Calculated properties

We ran RPBE on Zn2SeTe [R3m] (-1% uniaxial strain along [0001]) and found that its volume is 28.6 Å³/atom.

We ran PBEsol on GaInNAs [P3m1, #156] ([11-20] axis strained uniaxially by -1.2%) and found that its mean transverse strain is 0.380 %.

When CoRu3 [P-6m2, #187] ((0001) plane strained biaxially by +1%) is calculated with PBEsol, the volume is 12.9 Å³/atom.

We ran LDA on Ga10Mn2HfSr [Pmmm, #47] and found that its density of states within about 0.4 eV of the Fermi level is 0.602 states/eV per atom.

When Sn2SiGe3 [P3m1, #156] ((0001) plane strained biaxially by -1.5%) is calculated with PBEsol, the energy relative to the unstrained cell is 6.011 meV/atom and the mean in-plane stress, positive in tension is -2.355 GPa.

We ran PBEsol on FeCoB [Cm] (+0.8% uniaxial strain along [010]) and found that its net moment is 0.94 μB/atom.

We ran PBEsol on HfSiO4 [I4_1/amd, #141] (+4.5% shear, axes [110] and [001]) and found that its energy relative to the unstrained cell is 7.572 meV/atom and its shear stress is 5.043 GPa.

When ordered CuCl0.5I0.5 [P3m1, #156] is calculated with PBEsol, the lattice constant a is 3.993 Å, the lattice constant c is 6.513 Å, the density is 5.343 g/cm³ and the mean distance to the nearest neighbour is 2.369 Å.

When Ga2NP [P3m1] (-1% biaxial strain in the (0001) plane) is calculated with PBE, the strain normal to the (0001) plane is 0.456 %.

When periclase (MgO) is calculated with r²SCAN, the lattice constant a is 4.195 Å, the density is 3.626 g/cm³, the mean distance to the nearest neighbour is 2.097 Å and the shortest distance from Mg to another atom is 2.097 Å. In experiments on it, a = 4.216 Å and the density is 3.5 g/cm³ (pore-free).

When AlGaNAs [Pmm2, #25] is calculated with PBE, the volume is 16.6 Å³/atom.

We ran HSE06@PBE on β-Si3N4 [P63/m] (at 5 GPa) and found that its calculated smallest direct gap is 6.108 eV. Experimentally, Si3N4 (c (cubic), Fd-3m) at ambient pressure has a band gap of 4.8 eV.

When ordered AlAs0.5P0.5 [P-4m2, #115] (+3% strain along the [001] axis, no transverse cell relaxation) is calculated with PBE+D3(BJ), the lowest optical phonon at the zone centre (negative if imaginary) is 120.6 cm⁻¹ and the mean electronic relative permittivity is 8.811.

When Ti2ZrSr3O9 [P-3m1, #164] (+0.75% shear, axes [11-20] and [0001]) is calculated with HSE06, the calculated band gap is 3.72 eV.

When SrSnZr2O6 [P4/mmm] (at 4 GPa) is calculated with PBEsol, the calculated band gap is 2.93 eV.

When LaInNi2O6 [R3] is calculated with PBEsol, the volume is 10.7 Å³/atom.

We ran PBE+D3(BJ) on Sn2SSe3 [P2/m] (+3.6% biaxial strain in the (001) plane, other dimensions held) and found that its mean distance to the nearest neighbour is 2.726 Å, its shortest distance from Se to its first shell of neighbours is 2.757 Å and its longest distance from Se to its first shell of neighbours is 2.763 Å.

When HfSrO3 [Amm2, #38] (at 10 gigapascals) is calculated with GW (G₀W₀@PBE), the calculated band gap is 5.69 eV. In the lab, HfSrO3 (cubic perovskite, Pm-3m) at ambient pressure shows a band gap of 6.1 eV.

We ran PET-MAD-S 1.6 (machine-learned potential) on Ag3Al4 [Amm2] and found that its volume is 16.8 Å³/atom.

We ran PBEsol on InGaPSb [Pmm2] and found that its bulk modulus is 58 GPa.

When ordered SrZr0.5Ti0.5O3 [Fm-3m, #225] (under biaxial strain of +2% in the (111) plane, other dimensions fixed) is calculated with r²SCAN, the mean distance to the nearest neighbour is 2.168 Å, the shortest distance from O to its first shell of neighbours is 1.983 Å and the longest distance from O to its first shell of neighbours is 2.100 Å.

When CaHg2Sb2 [I4/mmm] (at 2 GPa) is calculated with PET-MAD-S 1.6 (machine-learned potential) (remark: doubtful: it relaxed to a cell whose proportions differ from the given one's by over 8%), the volume is 28.3 Å³/atom.

When MgCuSSe [P3m1] is calculated with r²SCAN, the volume is 21.7 Å³/atom.

When AlGaInN3 [P3m1, #156] is calculated with PBEsol+D3, the volume is 12.4 Å³/atom.

When ordered MoSSe0.5Te0.5 [P3m1, #156] ((0001) plane strained biaxially by +0.5%) is calculated with LDA, the energy relative to the unstrained cell is 0.701 meV/atom and the mean in-plane stress, positive in tension is 1.180 GPa.

We ran PBE on an isolated sheet of ordered W0.5Mo0.5Se2 and found that its electron affinity is 4.96 eV.

When CuMn3As2 [P4mm, #99] is calculated with PBEsol, the density of states within about 0.2 eV of the Fermi level is 0.634 states/eV per atom, the spin polarisation near the Fermi level is -50.55 % and the largest spin moment on one atom is 3.066 μB.

When Zn2RhLi [Fm-3m, #225] is calculated with r²SCAN, the density of states within about 0.2 eV of the Fermi level is 0.295 states/eV per atom, the mean Fermi velocity is 9.169 10⁵ m/s, the shear modulus (Hill average) is 39.63 GPa, the Young's modulus (Hill average) is 106.8 GPa, the elastic constant C11 is 133.2 GPa and the elastic constant C12 is 108.5 GPa.

We ran LAK on ordered Sn0.5Ge0.5O2 [P2_1/c, #14] (remark: doubtful: it includes the strain energy of another functional's geometry) and found that its energy of formation is -1.92 eV/atom.

When ordered SnZr0.5Ti0.5O3 [P4/mmm, #123] is calculated with PBE0, the calculated band gap is 2.90 eV.

We ran SevenNet-l3i5 (machine-learned potential) on RuSrO3 [Pnma, #62] ([001] axis strained uniaxially by -1%) and found that its volume is 12.6 Å³/atom. Measurements on unstrained RuSrO3 (Pnma) find a volume of 12.08 Å³/atom (diffraction).

We ran PET-OMAD-S (machine-learned potential) on AlB5N3As3 [Cm, #8] and found that its volume is 10.4 Å³/atom.